First-principles data

Crystal  Space group  System  Method  Remark  Result  observed
sodium iron tin oxide (NaFeSn$_{2}$O$_{6}$)  #15  +0.8% isotropic strain within the (001) plane  DFT (PBEsol)  not the ground state  largest atomic spin magnetic moment 3.979 Bohr magnetons; elastic strain energy 0.374 meV per atom; direction-averaged in-plane stress σ$_{ip}$ (positive for tension) 0.720 GPa  -
cubic AlP  -  -  r2SCAN+D3(BJ)  -  atomic volume 20.3 Å^3/atom  -
scandium copper indium oxide (ScCu$_{3}$In$_{2}$O$_{6}$)  #12  -  DFT (PBEsol)  doubtful  m$_{h}$* (harmonic average over directions) 2.752 m₀  -
AsB$_{3}$O$_{6}$  #5  -  SevenNet-l3i5 (machine-learned potential)  without LO-TO splitting  ω$_{max}$(Γ) 1408 cm⁻¹  -
CuAuGe2  Pmn21  -  DFT (PBE)  -  mean density of states in a window of roughly ±0.2 eV centred on E$_{F}$ 0.356 states/eV per atom  -
nickel germanide (Ni$_{2}$Ge)  #194  at 6 gigapascals  DFT (PBE)  -  cell length a 3.994 Å; c lattice constant 5.027 Å; density 9.088 g cm⁻³; average nearest-neighbor distance 2.375 Å; average distance from the Ge site to its 11 nearest neighbors 2.518 Å  Ni2Ge (NiAs type, P63/mmc) at ambient pressure: a = 3.95, c = 5.04 Å
L11 CoPt  -  -  EAM (force field)  -  atomic volume 12.9 Å^3/atom  CoPt (P4/mmm): volume = 13.34 Å³/atom (diffraction)
PbSiN$_{2}$  #187  -  LDA (VWN)  -  mean density of states in a window of roughly ±0.2 eV centred on E$_{F}$ 0.608 states/eV per atom; Fermi velocity averaged over the Fermi surface 4.416 10⁵ m/s  -
HfSi$_{2}$N$_{4}$  #9  uniaxial [100] strain of -3.6%, laterally clamped  DFT (PBE)  -  electron effective mass 0.52 m₀  -
Si2GeO6  C222  at 10 GPa  DFT (PBEsol)  -  atomic volume 13.5 Å^3/atom  -
bismuth telluride (Bi$_{2}$Te$_{3}$)  -  2D sheet  HSE06@PBE  -  E$_{vac}$ − E$_{VBM}$ 5.68 eV  -
tungsten molybdenum silicide (W$_{2}$MoSi$_{6}$)  #21  uniaxial [001] strain of -1.5%, laterally clamped  WC  doubtful: it includes the strain energy of another functional's geometry  elastic strain energy 4.770 meV per atom  -
Ga$_{2}$TeSe  #160  -  PBE+D3(BJ)  -  atomic volume 27.3 Å^3/atom  -
iron bromide (FeBr$_{2}$)  -  2D sheet, in-plane ε$_{xx}$ = ε$_{yy}$ = +3%  DFT (PBEsol)  -  average nearest-neighbor distance 2.597 Å; thickness between the outermost atoms 2.899 Å; min. Fe–1NN distance 2.597 Å; longest Fe bond length in the first coordination shell 2.597 Å  -
tantalum selenide (TaSe$_{2}$)  -  2D sheet, ε$_{xx}$ = +3%, other strain components zero, x ∥ shortest lattice vector  DFT (PBEsol)  -  computed band gap 0.00 eV  -
Hf2CN  Fd-3m  -  LAK  doubtful: it includes the strain energy of another functional's geometry  energy difference ΔE with respect to the R-3m ordered configuration 0.541 meV per atom  -
SrLaZnTaO6  F-43m  -  PBEsol+U  -  computed smallest valence-to-conduction band gap at the same k-point 3.218 eV  -
half-Heusler FeNbSb  -  -  DFT (r2SCAN)  -  atomic volume 17.3 Å^3/atom  -
HgZnS2  Cm  +1.5% biaxial strain in the (010) plane  DFT (r2SCAN)  -  cell length a 15.00 Å; b lattice parameter 3.908 Å; c lattice constant 9.766 Å; density 5.961 g cm⁻³; average nearest-neighbor distance 2.425 Å; min. S–1NN distance 2.358 Å  -
HgZn$_{2}$SeTe$_{2}$  #119  -  DFT (PBEsol)  -  compression modulus 51 GPa  -
As$_{2}$O$_{3}$  #164  -  DFT (PBEsol)  without LO-TO splitting  ω$_{max}$(Γ) 482 cm⁻¹  As2O3 (P21/c): highest zone-centre phonon = 814 cm⁻¹ (Raman)
diamond (C)  -  uniaxial [001] strain of +4.5%, laterally clamped  PET-MAD-S 1.6 (machine-learned potential)  -  elastic strain energy 35.00 meV per atom; σ (uniaxial, tension positive) 43.96 GPa  -
scandium indium nitride (Sc$_{3}$InN$_{4}$)  #166  -  WC  -  computed band gap 0.61 eV  -
Hg$_{2}$Cd$_{4}$SeS$_{5}$  #156  +4.5% equibiaxial strain in (11-20), other strain components zero  HSEsol  doubtful: the step to a band edge, which was taken from another method's bands, may not hold here  computed band gap 0.72 eV  -
cubic PbTiO3  Pm-3m  started as Pm-3m  DFT (PBEsol)  -  formation energy -2.39 eV atom⁻¹  PbTiO3 (P4mm): formation enthalpy = -1194 kJ/mol (298 K, Kubaschewski's thermochemical tables)
Ta-Nb-Co compound TaNbCo$_{6}$  #187  +2.4% uniaxial deformation along [0001]  DFT (PBEsol)  -  atomic volume 11.7 Å^3/atom  -
Ge$_{7}$Si  #25  -  DFT (LDA)  without LO-TO splitting  ω$_{max}$(Γ) 397 cm⁻¹  -
gallium aluminum arsenide (GaAlAs$_{2}$)  #160  -2.4% equibiaxial strain in (0001), other strain components zero  DFT (PBEsol)  doubtful  mean clamped-ion dielectric constant 11.09; polarization-averaged long-wavelength refractive index 3.330  -
Fe-Co-Ni compound Fe$_{2}$Co$_{2}$Ni  #107  -  EAM (force field)  -  elastic tensor component C$_{44}$ 102.3 GPa  -
Cr$_{2}$PSb  #187  at the lattice parameters of Cr$_{2}$PAs  r2SCAN+rVV10  -  mean density of states in a window of roughly ±0.2 eV centred on E$_{F}$ 0.571 states/eV per atom; Fermi velocity averaged over the Fermi surface 4.037 10⁵ m/s; degree of spin polarisation around E$_{F}$ 12.33 %; largest atomic spin magnetic moment 2.564 Bohr magnetons  -
Mg$_{4}$SeTe$_{3}$  #8  -1.5% isotropic strain within the (001) plane  PET-OMAD-S (machine-learned potential)  -  elastic strain energy 2.060 meV per atom; direction-averaged in-plane stress σ$_{ip}$ (positive for tension) -0.723 GPa  -
V-Ru-Co compound VRu$_{5}$Co$_{4}$  #123  at the lattice parameters of VFe$_{5}$Co$_{4}$  revPBE  -  magnetic moment 0.64 μB per atom  -